- Cd2Zn3S2Te3 (R3m), at 0.5 GPa: r2SCAN meta-GGA lowest Γ-point phonon frequency excluding acoustic modes (imaginary reported as negative) 24.66 1/cm
- AgAuZr2 (Pmmm): AM05 V/N 19 Å³/atom
- ordered Sc0.5In0.5N (P3m1): DFT (PBEsol) (remark: doubtful) harmonic average of the effective mass of holes over crystal directions 0.578 m₀
- anatase HfO2: r2SCAN meta-GGA V/N 14 Å³/atom; vs expt.: HfO2 (P21/c): volume 11.53 Å³/atom (diffraction)
- ZrScTe (P4/nmm): r2SCAN meta-GGA ρ(300 K) 29 μΩ-cm
- SnTl2ZnSb4 (I-42m): DFT-LDA lowest Γ-point phonon frequency excluding acoustic modes (imaginary reported as negative) 30.39 1/cm
- RuYPO (P4/nmm): SevenNet-l3i5 (machine-learned potential) formation energy from the elements -2.0 eV atom⁻¹
- HgCd4STe4 (R3m), -0.8% biaxial strain in the (0001) plane: Stillinger-Weber (force field) (remark: without LO-TO splitting) highest optical phonon frequency at Γ 335 1/cm
- Cd3Be2SSe4 (Imm2): vdW-DF2 formation energy from the elements -0.7 eV atom⁻¹
- Cr2InB (P63/mmc): r2SCAN meta-GGA lowest Γ-point phonon frequency excluding acoustic modes (imaginary reported as negative) 64.88 1/cm
- HgSnCs2Cl6 (R-3), at the lattice parameters of Cs2SnHgBr6: PET-OMAD-S (machine-learned potential) lowest Γ-point phonon frequency excluding acoustic modes (imaginary reported as negative) -33.49 1/cm
- AgCu5Sn2 (Amm2): DFT (PBEsol) formation energy from the elements 0.0 eV atom⁻¹
- TiAuAgLi2S4 (I222): PET-OMAD-S+D3(BJ) (machine-learned potential) V/N 18 Å³/atom
- GaIn6Sb7 (R3m): PET-MAD-S 1.6 (machine-learned potential) V/N 34 Å³/atom
- PtMg2Si (P6_3/mmc), at the lattice parameters of Mg2PtAl: DFT-LDA electronic DOS in a window of about ±0.2 eV centered on the Fermi energy 0.251 states/eV per atom
- Zn5MoSc2 (I4mm): DFT (PBEsol) bulk modulus K 106 GPa